Simulation summary

[BLYP] K2NaRhH6 in P-3m1: static dielectric constant κ = 6.2
[PBEsol+DMFT] CrPb2 in I4/mmm (remark: not the ground state): long-time d-shell moment in the paramagnet (maximum over sites) = 4.415 Bohr magnetons, highest instantaneous on-site magnetic moment of the d electrons = 4.491 Bohr magnetons
[DFT-r2SCAN] AgCuCdSnSeS3 in P1, -1.5% equibiaxial strain in (010): maximum first-shell Sn–neighbour separation r_max = 2.552 Å, strain perpendicular to the (010) plane = 1.883 %
[MS-B86bl] Hf2ZnN in R-3m, under biaxial strain of +2.4% in the (0001) plane, other dimensions fixed (remark: doubtful): mean magnitude of the group velocity on the Fermi surface = 4.687 10⁵ m/s
[DFT-HSE06] CaHfCu2 in P4/mmm: ΔEf = -0.02 eV atom⁻¹
[DFT-PBEsol] Al4AsBi3 in Pmm2: arithmetic mean of the Voigt and Reuss shear moduli = 25.57 GPa, isotropic Young's modulus in the Voigt–Reuss–Hill (VRH) scheme = 65.20 GPa, Voigt-Reuss-Hill Poisson ratio ν_VRH = 0.275, vL (polycrystal) = 3.799 km/s, polycrystalline transverse sound velocity = 2.116 km/s, Debye temperature from elastic constants = 227.2 K
[r2SCANh+SOC] MgZnIn4O8 in F-43m, [111] axis strained uniaxially by -0.75%: calculated band gap = 3.05 eV
[DFT-PBEsol] Cs2Na2CdP2 in R-3m: elastic constant C13 = 11.93 GPa, elastic constant C33 = 25.95 GPa, elastic constant C44 = 3.75 GPa, Voigt-Reuss-Hill Poisson ratio ν_VRH = 0.364, vL (polycrystal) = 2.626 km/s, polycrystalline transverse sound velocity = 1.215 km/s
[DFT-r2SCAN] NaIrF6 in R-3 (remark: doubtful: the cells may be in different spin or electronic states, so their differences needn't come from the stated change): maximum spin magnetic moment on a single atom = 1.050 Bohr magnetons
[DFT-r2SCAN] TiO2 in Fd-3m: calculated band gap = 3.79 eV [experiment: TiO2 (phase not stated): band gap = 3.05 eV (at T above 800 K)]
[WC] NaAlAsH in P6_3mc, [11-20] axis strained uniaxially by +1%: strain energy per atom = 0.445 meV per atom, uniaxial tensile stress (negative in compression) = 0.838 GPa
[DFT (LDA)] chalcopyrite MgGeAs2 (remark: without LO-TO splitting): highest Γ-point phonon frequency = 302 1/cm
[DFT-r2SCAN] Cd2Si2P3Sb in C2, at the lattice parameters of Cd2Si2P3As (remark: doubtful): static dielectric constant κ = 12.8
[Stillinger-Weber (force field)] HgZnSe2 in R3m: cell volume per atom = 25.3 A^3/atom
[DFT-HSE06] ZrNi2Zn3 in P6/mmm: density of electronic states g(E) within roughly 0.2 eV on either side of the Fermi level = 0.476 states/eV per atom
[BLYP] NaBaBiWO6 in F-43m (remark: doubtful: it includes the strain energy of another functional's geometry): ΔEf = -2.10 eV atom⁻¹
[DFT-r2SCAN] CsCd4P2As in P4/mmm: minimum optical phonon frequency ω_min at the Γ point (imaginary modes negative) = 36.67 1/cm
[DFT-r2SCAN] Mg4SeTe3 in R3m, -0.8% equibiaxial strain in (0001): minimum optical phonon frequency ω_min at the Γ point (imaginary modes negative) = 31.96 1/cm, direction-averaged optical dielectric constant = 4.833, directionally averaged long-wavelength refractive index = 2.198, birefringence Δn (ne − no) = 0.002
[DFT-PBEsol] Ba3Ti2S6 in I4/mmm, +1% biaxial strain in the (001) plane, other dimensions held: minimum optical phonon frequency ω_min at the Γ point (imaginary modes negative) = 48.14 1/cm
[SCAN+rVV10] Au2HgSiS3Te in Cm, +0.75% equibiaxial strain in (001): cell volume per atom = 24.1 A^3/atom
[DFT (LDA)] NaHgPS4 in I-4: cell volume per atom = 25.1 A^3/atom
[PET-OMAD-S (machine-learned potential)] CuInSe2 in R3m: cell volume per atom = 23.9 A^3/atom [experiment: CuInSe2 (I-42d): volume = 24.30 Å³/atom (293 K, diffraction)]
[EAM (force field)] CuAg3 in P-6m2: cell volume per atom = 16.1 A^3/atom
[SCAN] alpha-WC, +2.25% [0001]/[11-20] shear strain: density of electronic states g(E) within roughly 0.2 eV on either side of the Fermi level = 0.137 states/eV per atom, strain energy per atom = 5.412 meV per atom, τ = 7.487 GPa
[DFT-r2SCAN] Mo3Ru in Immm: cell volume per atom = 15.2 A^3/atom
[PET-OMAD-S (machine-learned potential)] PbHfO3 in P2_1/m: cell volume per atom = 14.8 A^3/atom [experiment: PbHfO3 (Pbam): volume = 13.97 Å³/atom (diffraction)]
[DFT-r2SCAN] Ti7Ge in Pm-3, at the lattice parameters of V7Ge: minimum optical phonon frequency ω_min at the Γ point (imaginary modes negative) = 69.40 1/cm
[SevenNet-l3i5 (machine-learned potential)] YIrPO in P4/nmm: arithmetic mean of the Voigt and Reuss shear moduli = 48.85 GPa, isotropic Young's modulus in the Voigt–Reuss–Hill (VRH) scheme = 127.9 GPa, elastic constant C11 = 215.9 GPa, elastic constant C12 = 105.4 GPa, elastic constant C13 = 76.28 GPa, elastic constant C33 = 119.0 GPa
[DFT-r2SCAN] AgInS2 in P3m1, on the lattice of AgInSe2 (remark: doubtful: a control may not isolate what it is meant to, or may not be quite as described): density of electronic states g(E) within roughly 0.2 eV on either side of the Fermi level = 0.186 states/eV per atom
[rVV10] TlCdFCl2 in P2_1/m: ρ = 5.468 g/cc, average nearest-neighbor distance ⟨dNN⟩ = 2.476 Å, a-axis lattice constant = 7.785 Å, unit-cell parameter b = 3.985 Å, unit-cell edge length c = 8.248 Å, interaxial angle β in the conventional cell = 105.1 deg
[DFT-PBEsol] CdMgS2 in Pmn2_1, [001] axis strained uniaxially by +2.4%: minimum optical phonon frequency ω_min at the Γ point (imaginary modes negative) = 48.41 1/cm, direction-averaged optical dielectric constant = 5.067, directionally averaged long-wavelength refractive index = 2.251
[DFT (LDA)] NaRbK2OI2 in I4mm: bulk modulus B0 = 20 GPa